First-principles data

[DFT (LDA)] WTaIr2Co4 (space group Amm2): mean density of states in a window of roughly ±0.2 eV centred on EF = 0.799 states/eV per atom, largest local magnetic moment (spin contribution) = 0.000 μ_B
[PBE+D3(BJ)] ZnGeN2 (space group P3m1, trigonal): mean atomic volume = 12 Å³/atom; vs measured: ZnGeN2 (Pna21): volume = 11.40 Å³/atom (diffraction)
[DFT-PBE] Ti4V3Mn5 (space group Amm2, orthorhombic): magnetic moment per atom = 0.0 μ_B/atom
[r2SCAN+D4] In4Se3S (space group P-6m2) (remark: doubtful: it includes the strain energy of another functional's geometry): energy per atom referenced to the P3m1-ordered phase with 17% unlike pairs = 0.186 meV per atom
[DFT-r2SCAN] HfS2, sheet: lowest ω_opt(Γ) (< 0 if imaginary) = 153.2 cm-1
[DFT-PBEsol] SnMoO5 (space group Pmn21, orthorhombic): calculated band gap = 0.7 eV
[DFT-PBEsol] ordered Mg0.2Zn0.8S0.8Se0.2 (space group R3m, rhombohedral), +1.5% axial strain along [1-100] at fixed cross-section: hole eff. mass (directional harmonic avg.) = 0.414 m_0, strain-induced change in total energy = 1.726 meV per atom, axial stress under uniaxial loading (tensile positive) = 1.657 GPa
[LDA (VWN)] FeCoNi2B4 (space group Cm, monoclinic) (remark: doubtful: it includes the strain energy of another functional's geometry): energy per atom referenced to the Pmm2-ordered phase with 60% unlike pairs = -4.291 meV per atom
[rigid-ion Morse (force field)] cubic SrTiO3 (space group Pm-3m, cubic), +0.5% [111] uniaxial strain: lowest ω_opt(Γ) (< 0 if imaginary) = 165.2 cm-1
[GFN1-xTB (tight binding)] TiO2-B, +3.6% axial strain along [001] at fixed cross-section: strain-induced change in total energy = 9.573 meV per atom, axial stress under uniaxial loading (tensile positive) = 7.540 GPa
[PET-OMat-S+D3(BJ) (machine-learned potential)] Na2PtH6 (space group Fm-3m, cubic), (001)-plane biaxial strain: +3%: mean atomic volume = 10 Å³/atom
[DFT (LDA)] CuZnInSb2 (space group Pmmm, orthorhombic): calculated band gap = 0.0 eV